Computed values

MgTe (magnesium telluride) in P6_3mc, (10-10) slab, 12.0 Å thick layer; DFT (r2SCAN); electron affinity χ 3.41 eV
LiScCoH5 in P4/nmm, neutral cobalt on the lithium site (Co_Li), 32-atom simulation cell; RPBE; cell spin magnetic moment 2.001 μ_B; maximum site-projected spin moment 1.481 μ_B
Fe3Co2Ni in P4/mmm; PET-OMat-S (machine-learned potential); atomic volume 11.5 Å^3/atom
ordered PbSe0.75S0.25, sheet; DFT (PBEsol); ionization energy 4.38 eV
InBNAs in R3m; DFT (PBEsol); atomic volume 14.8 Å^3/atom
In (indium) in I4/mmm, (110) slab, 19.5 Å thick layer; DFT (r2SCAN); work function φ 4.10 eV; vs expt.: In (I4/mmm): work function = 4.1 eV (approximate)
ScInF6 in R-3; PET-OMat-S (machine-learned potential); alloy formation enthalpy from the R-3c parent compounds InF3 and ScF3 1.948 meV per atom
Ga3Al5Sb8 in Cm; DFT (r2SCAN); formation energy from the elements -0.24 eV per atom
Hf4AgIn in C2/m, (100) slab, 5.8 Å thick layer; DFT (PBE); N(E) within ~0.2 eV of EF 2.479 states/eV per atom
Hf2Ta3NbN6 in P-6m2, tungsten dopant on a niobium site (W_Nb), on 1 of 4 sublattice sites; DFT (r2SCAN); N(E) within ~0.4 eV of EF 0.269 states/eV per atom
NaLiTaNbO6 in R3; DFT (r2SCAN) (remark: doubtful: it includes the strain energy of another functional's geometry); formation energy from the elements -2.83 eV per atom
WCo in P-6m2, (11-20) slab, 6.7 Å thick layer; EAM (force field); γ_surf 2.47 J/m2
zinc-blende CdS in F-43m, (110) surface, 4.2 Å film; DFT (PBE); ionization energy 6.01 eV; vs expt.: CdS (phase not stated): ionisation energy = 6.7 eV (single crystal, (110) face, 1x1 surface)
ordered CdS0.5Se0.5 in R3m, (11-20) slab, 4.3 Å thick layer; DFT (PBE); ionization energy 5.89 eV
WZ indium phosphide, (11-20) slab, 6.3 Å thick layer; HSE06@PBE; computed smallest direct gap 2.065 eV; vs expt.: InP (P63mc): band gap = 1.42 eV (nanostructure, 300 K, photoluminescence)
Cu2Al3, (010) film, about 9 Å thick ({331} on the underlying cubic axes), with Sn for the outermost Al; RPBE; N(E) within ~0.2 eV of EF 0.362 states/eV per atom